First-principles data

hexagonal cesium magnesium chloride in P6<sub>3</sub>/mmc, biaxially strained by -3% in the (0001) plane by HSE → computed direct band gap 6.653 eV [experiment: unstrained CsMgCl3 (P63/mmc): band gap = 8.5 eV]
RuNiGeSi in Pmn21 by MACE-MPA-0 (machine-learned potential) → atomic volume 13.8 Å^3/atom
copper(I) iodide (CuI) in P3m1 by PBE+D3(BJ) → atomic volume 25.8 Å^3/atom [experiment: CuI (F-43m): volume = 27.74 Å³/atom (diffraction)]
chalcopyrite silver indium selenide in I-42d by r²SCAN → atomic volume 28.1 Å^3/atom [experiment: volume = 27.27 Å³/atom (diffraction)]
2H-WSe2 in P63/mmc, +0.8% uniaxial strain along [1-100] by GFN1-xTB (tight binding) → atomic volume 19.0 Å^3/atom [experiment: unstrained WSe2 (P63/mmc): volume = 20.15 Å³/atom (diffraction)]
CdPbSTe in R3m by GGA-PBE → crystallographic density D<sub>x</sub> 5.485 g/cc, ⟨d<sub>NN</sub>⟩ 2.722 Å, a-axis length 4.788 Å, mean Pb-site bond distance (CN = 4) 2.924 Å
Ag3In4 in I4/mmm by DFT-LDA → density of electronic states g(E) within roughly 0.2 eV on either side of the Fermi level 0.357 states/eV per atom
Li<sub>2</sub>SrGa<sub>2</sub> in I4/mmm by RPBE → density of electronic states g(E) within roughly 0.2 eV on either side of the Fermi level 0.336 states/eV per atom
HfSn3O8 in Cmmm, -1.5% biaxial strain in the (001) plane by GW (G₀W₀@PBE) → computed direct band gap 3.163 eV
In3Sn in Cmmm, -0.75% biaxial strain in the (010) plane by GGA-PBE → atomic volume 27.4 Å^3/atom
PtCoNi2Si8 in P4mm by optB88-vdW → density of electronic states g(E) within roughly 0.4 eV on either side of the Fermi level 0.218 states/eV per atom
ZrCuSi<sub>2</sub> in P4/nmm, biaxially strained by -3% in the (001) plane by GGA-PBE → density of electronic states g(E) within roughly 0.2 eV on either side of the Fermi level 0.368 states/eV per atom, strain energy E<sub>s</sub> 21.07 meV per atom, average in-plane stress (tensile positive) -7.427 GPa
Mg<sub>6</sub>As<sub>3</sub>Bi in R-3m, biaxially strained by -1.5% in the (0001) plane by PET-OMat-S (machine-learned potential) → atomic volume 25.4 Å^3/atom
Sn<sub>4</sub>CuAu<sub>3</sub> in P-3m1, biaxially strained by +2% in the (0001) plane by AM05 → DOS(E<sub>F</sub>) 0.345 states/eV per atom, strain energy E<sub>s</sub> 8.137 meV per atom, average in-plane stress (tensile positive) 2.835 GPa
ZnFe2Al2O7 in C2/c by PBE+U → atomic volume 12.7 Å^3/atom
Al8C3Si3 in Cm, +2% biaxial strain in the (001) plane by MACE-MPA-0 (machine-learned potential) → strain energy E<sub>s</sub> 4.336 meV per atom, average in-plane stress (tensile positive) 2.283 GPa
In<sub>2</sub>AlPSb<sub>2</sub> in I-4m2 by PET-OMAD-S (machine-learned potential) → formation enthalpy -0.11 eV atom⁻¹
In<sub>4</sub>AlGaSe<sub>6</sub>, two-dimensional crystal by GGA-PBE (remark: doubtful) → ionization energy 5.96 eV
ZrNb<sub>6</sub>N<sub>7</sub> in R-3m by GGA-PBE → density of electronic states g(E) within roughly 0.4 eV on either side of the Fermi level 0.450 states/eV per atom
ordered In<sub>0.5</sub>Al<sub>0.5</sub>Sb in P3m1 by GGA-PBEsol → atomic volume 31.7 Å^3/atom
SrCaTi<sub>2</sub>O<sub>6</sub> in P4mm, biaxially strained by +2.4% in the (001) plane by r²SCAN (remark: doubtful) → hole effective mass (harmonic mean over directions) 1.216 m₀, strain energy E<sub>s</sub> 14.28 meV per atom, average in-plane stress (tensile positive) 8.436 GPa
HfVO<sub>4</sub> in P2<sub>1</sub>/c, +1.6% uniaxial strain parallel to [010] by GGA-PBEsol → magnetic moment per atom 0.17 μB/atom
cubic perovskite CsHgCl<sub>3</sub>, +1.5% uniaxial strain parallel to [110] by MACE-MPA-0 (machine-learned potential) → softest optical mode frequency at q = 0 (negative if unstable) 33.45 cm-1
Ba<sub>2</sub>Li<sub>2</sub>CS in P-6m2 by r²SCAN (remark: doubtful) → hole effective mass (harmonic mean over directions) 3.006 m₀